calcium magnesium oxide (CaMgO₂) in #59; r2SCAN (remark: without LO-TO splitting); top optical phonon: 546 cm⁻¹
K2WO4 in C2/m; r2SCAN (remark: without LO-TO splitting); top optical phonon: 942 cm⁻¹ [lab value: highest zone-centre phonon 927 cm⁻¹ (powder, Raman spectroscopy)]
CaFeTaO5 in C2/c; r2SCAN+U (remark: without LO-TO splitting); top optical phonon: 900 cm⁻¹
AgScF₅ in #71; r2SCAN (remark: has imaginary modes; without LO-TO splitting); top optical phonon: 574 cm⁻¹
Ga₄Al₂O₉ in #165; r2SCAN (remark: without LO-TO splitting); top optical phonon: 756 cm⁻¹
Pb₂TmSbO₆ in #12; r2SCAN (remark: has imaginary modes; without LO-TO splitting); top optical phonon: 751 cm⁻¹
Sr3(BO3)P in P63/mmc; r2SCAN (remark: without LO-TO splitting); top optical phonon: 1254 cm⁻¹
CaSc₂S₄ in #62; r2SCAN (remark: without LO-TO splitting); top optical phonon: 396 cm⁻¹
scandium vanadate (ScVO₄) in #12; r2SCAN (remark: has imaginary modes; without LO-TO splitting); top optical phonon: 935 cm⁻¹ [lab value: ScVO4 (I41/a): highest zone-centre phonon 826.1 cm⁻¹ (powder, Raman)]
SbS₂ in #12; r2SCAN+rVV10 (remark: without LO-TO splitting); top optical phonon: 479 cm⁻¹
Dy2SiO4Se in Pbcm; r2SCAN (remark: without LO-TO splitting); top optical phonon: 978 cm⁻¹
C₆H₈KN₅O₂ in #15; r2SCAN+rVV10 (remark: without LO-TO splitting); top optical phonon: 3381 cm⁻¹
CaGd₂O₄ in #62; r2SCAN (remark: without LO-TO splitting); top optical phonon: 620 cm⁻¹
SrZr₄N₆ in #63; r2SCAN (remark: without LO-TO splitting); top optical phonon: 834 cm⁻¹
MgSnTeO₆ in #163; r2SCAN (remark: without LO-TO splitting); top optical phonon: 778 cm⁻¹
Ti₃Pt₄Sb₄ in #121; r2SCAN (remark: without LO-TO splitting); top optical phonon: 274 cm⁻¹